ZnFr4Sb2 (space group R-3m) by HSE -> calculated smallest valence-to-conduction band gap at the same k-point 1.205 eV
Sn2CdMg2Te5 (space group R3m) by HSE -> calculated smallest valence-to-conduction band gap at the same k-point 1.083 eV
CaCsP (space group P4/nmm), +1% biaxial strain in the (001) plane by GGA-PBEsol -> calculated smallest valence-to-conduction band gap at the same k-point 1.760 eV
PtS2Cl6 (space group P-1) by HSE06+D3(BJ) -> calculated smallest valence-to-conduction band gap at the same k-point 3.161 eV
BaSr4N2Te2 (space group C2/m) by HSE -> calculated smallest valence-to-conduction band gap at the same k-point 1.641 eV, Voigt–Reuss–Hill shear modulus 16.65 GPa, Hill Young's modulus E_H 42.28 GPa, ν (Hill average) 0.270, polycrystalline longitudinal sound velocity 3.435 km s⁻¹, transverse sound velocity v_t of the polycrystalline aggregate 1.929 km s⁻¹
LaAlTa2O8 (space group Imm2) by vdW-DF-cx -> calculated smallest valence-to-conduction band gap at the same k-point 3.214 eV
Rb3SbTe3 (space group R3m) by GW (G₀W₀@r2SCAN) -> calculated smallest valence-to-conduction band gap at the same k-point 2.216 eV
AgNaF6 (space group R-3), +1% uniaxial strain along [1-100] by M05-2X -> calculated smallest valence-to-conduction band gap at the same k-point 7.283 eV
TiMgSiO5 (space group Cc) by r2SCAN+D3(BJ) -> calculated smallest valence-to-conduction band gap at the same k-point 3.478 eV
CuSiAsSe (space group R3m), on the lattice of CuSiAsS by HSE (remark: doubtful) -> calculated smallest valence-to-conduction band gap at the same k-point 0.611 eV
ScGaAl2N4 (space group Cmmm) by r²SCAN -> calculated smallest valence-to-conduction band gap at the same k-point 2.739 eV
NaScOsH6 (space group F-43m) by HSE -> calculated smallest valence-to-conduction band gap at the same k-point 4.095 eV, m_h* (harmonic average over directions) 4.463 mₑ, Voigt–Reuss–Hill shear modulus 53.67 GPa, Hill Young's modulus E_H 132.1 GPa, elastic stiffness constant C11 159.8 GPa, elastic stiffness constant C12 42.45 GPa
In2Al4P3Sb3 (space group P3m1), on the lattice of In2Ga4P3Sb3 by sX-LDA -> calculated smallest valence-to-conduction band gap at the same k-point 0.668 eV
SnSe2 (space group Fdd2) by SCAN -> calculated smallest valence-to-conduction band gap at the same k-point 1.831 eV [experimental value: SnSe2 (CdI2 type, P-3m1): smallest direct gap = 1.97 eV (single crystal, 77 K, allowed direct transitions, optical absorption edge)]
RbH2I (space group Pmmn) by r2SCAN+D3(BJ) -> calculated smallest valence-to-conduction band gap at the same k-point 5.031 eV
InGaS3 (space group P63/mmc) by HISS -> calculated smallest valence-to-conduction band gap at the same k-point 1.374 eV [experimental value: InGaS3 (P61): band gap = 2.73 eV (imaging spectroscopic ellipsometry)]
Cd2OTe (space group I-42d), +1.5% biaxial strain in the (001) plane by HSE -> calculated smallest valence-to-conduction band gap at the same k-point 0.592 eV, E_strain 1.282 meV atom⁻¹, mean biaxial stress (tension positive) 0.562 GPa
Ga4C3 (space group R-3m), on the lattice of Al4C3 by r2SCAN-L -> calculated smallest valence-to-conduction band gap at the same k-point 1.600 eV
ordered Mg0.5Cd0.5SiAs2 (space group I-4), +2.4% uniaxial strain along [110] by PBE0-1/3 -> calculated smallest valence-to-conduction band gap at the same k-point 2.804 eV
Tl2BaSn2Te4 (space group C2/m), +3% uniaxial strain along [010], other dimensions held by HSE -> calculated smallest valence-to-conduction band gap at the same k-point 1.185 eV
ordered In0.5Ga0.5S0.75Se0.25 (space group P3m1), at 3 GPa by HSE06+D3(BJ) -> calculated smallest valence-to-conduction band gap at the same k-point 1.923 eV
α-VBiPbO5 by r²SCAN -> calculated smallest valence-to-conduction band gap at the same k-point 3.154 eV
ordered Si0.5Ge0.25Sn0.25 (space group Cm) by HSE -> calculated smallest valence-to-conduction band gap at the same k-point 0.573 eV
GeSi7 (space group I-42m), +3% biaxial strain in the (001) plane by GFN1-xTB (tight binding) -> calculated smallest valence-to-conduction band gap at the same k-point 0.264 eV
B3PAsSb (space group P3m1), -0.75% biaxial strain in the (0001) plane by HSE -> calculated smallest valence-to-conduction band gap at the same k-point 2.445 eV, E_strain 1.870 meV atom⁻¹, mean biaxial stress (tension positive) -2.745 GPa
Bi2S3 (space group P21/m) by r²SCAN -> calculated smallest valence-to-conduction band gap at the same k-point 1.575 eV [experimental value: Bi2S3 (Pnma): smallest direct gap = 1.7 eV (electrodeposited film)]
33R-SiC, +3% biaxial strain in the (0001) plane by DD-RSH-CAM (remark: doubtful: the result may have an error that comes from the set-up or the analysis) -> calculated smallest valence-to-conduction band gap at the same k-point 5.242 eV [experimental value: unstrained SiC (cubic, F-43m): smallest direct gap = 6.0 eV (300 K)]
rock-salt SrS (space group Fm-3m) by HSE -> calculated smallest valence-to-conduction band gap at the same k-point 3.992 eV [experimental value: smallest direct gap = 4.83 eV (NaCl type, single crystal, 2 K, direct gap at X point)]
BiVBaO6 (space group P312) by r2SCAN0+SOC -> calculated smallest valence-to-conduction band gap at the same k-point 3.380 eV
PdRbCsH2 (space group R3m) by GGA-PBEsol -> calculated smallest valence-to-conduction band gap at the same k-point 2.170 eV
Al3Ca4LiN6 (space group Im-3m) by r²SCAN -> calculated smallest valence-to-conduction band gap at the same k-point 0.655 eV
MgGeN2 (space group R3m) by r2SCAN50 -> calculated smallest valence-to-conduction band gap at the same k-point 4.680 eV [experimental value: MgGeN2 (Pna21): band gap = 4.28 eV (film, optical transmittance)]